Calculated properties

HSE06@PBE gives trigonal LaLuO3 (P3m1) ((11-20) plane strained biaxially by -1.6%) a calculated minimum direct band gap of 6.157 eV. Experiment gives LaLuO3 (Pnma) an optical gap of 5.6 eV (at an unstated temperature, on a single crystal). HSE06+D3(BJ) predicts that monoclinic HfZrS3Se (Pm) has a calculated minimum direct band gap of 1.430 eV and a harmonic mean of the directional hole effective masses of 0.559 m₀. GW (G₀W₀@r2SCAN) gives orthorhombic C4H16Cl6N2Pt (Immm) a calculated minimum direct band gap of 5.075 eV. SCAN+rVV10 gives monoclinic B6As5Sb (Cm) ((001) plane strained biaxially by +2%) a calculated minimum direct band gap of 1.185 eV. M06-SX gives triclinic Ba2Au4Sn2SeS5Te2 (P1) a calculated minimum direct band gap of 1.567 eV. HSE06+D3(BJ) gives As4Se2S3 (C2/c) a calculated minimum direct band gap of 1.587 eV and an optical transition energy (median) of 4.739 eV. rev-vdW-DF2 gives orthorhombic TiBr2I2 (Cmmm) a calculated minimum direct band gap of 0.191 eV. HSE06 predicts that trigonal Ba3SrGe2O6 (P-3m1) has a calculated minimum direct band gap of 3.225 eV and a harmonic mean of the directional hole effective masses of 0.954 m₀. r2SCAN+D3(BJ) gives triclinic CF5NS2 (P-1) a calculated minimum direct band gap of 3.579 eV. LDA predicts that monoclinic C2As2F12N2Te4 (P2_1/c) (at 1 GPa) has a calculated minimum direct band gap of 1.483 eV. HSE06 gives trigonal Hg2BeSeTe2 (P3m1) a calculated minimum direct band gap of 0.498 eV. HSE06+D3(BJ) predicts that monoclinic C2H6N4Se2 (P2_1/c) has a calculated minimum direct band gap of 2.153 eV and a harmonic mean of the directional hole effective masses of 1.308 m₀. HSE06 predicts that orthorhombic Cs4Ge2Cl4IBr3 (Amm2) has a calculated minimum direct band gap of 2.350 eV, a harmonic mean of the directional hole effective masses of 0.299 m₀ and an optical transition energy (median) of 7.037 eV. r2SCAN gives tetragonal Pb2ZnWO6 (I4/m) a calculated minimum direct band gap of 3.051 eV. SCAN+rVV10 gives Sr2TeCl2 (R-3m) (on the lattice of Sr2TeBr2) a calculated minimum direct band gap of 3.364 eV. RS-DDH predicts that brookite (TiO2) has a calculated minimum direct band gap of 3.692 eV. In the lab, it shows a band gap of 3.2 eV (brookite, direct).